Computed values

MEAM (force field) predicts that Al (#225) has a V/N of 16.5 Å³ per atom. Experimentally, Al (Fm-3m) has a volume of 16.41 Å³/atom (diffraction).
rev-vdW-DF2 predicts that Te-site I (ITe) (site 1 of 3) in Zr₂SeTe₃ (#156) (under -0.5% of biaxial strain in the (0001) plane, 16.7% I) has a length of lattice vector a of 3.834 Å, a lattice constant c of 13.81 Å, an avg. dopant–NN distance (3 neighbors) of 2.986 Å and an atomic volume change ΔΩ/Ω0 of 1.460 %.
LDA predicts that a (112̄0) slab of NiCoAsSb (#156) (7.4 Å film) (remark: doubtful: it includes the strain energy of another functional's geometry) has an E_surf of 1.32 J/m².
PBE+D3(BJ) predicts that Ta2W2S5Se3 (Cm) has a length of lattice vector a of 25.10 Å, a b of 3.278 Å and a lattice constant c of 5.679 Å.
SevenNet-l3i5 (machine-learned potential) gives a neutral vacant Ba site (VBa) (site 1 of 3) in CdBa₃F₈ (#6) (24-atom cell, from the pure elements) a formation energy E_f of 11.85 eV.
WC predicts that SnGeSe2 (P4/mmm) has a calculated band gap Eg of 0.00 eV.
PET-OMat-S (machine-learned potential) predicts that Mg-site Bi (BiMg) in CdMgTe₂ (#115) (1 in 8) has a substitution energy of 2.44 eV.
WC gives Mo₆W (#12) a density of states within about 0.2 eV of the Fermi energy of 0.615 states/eV per atom.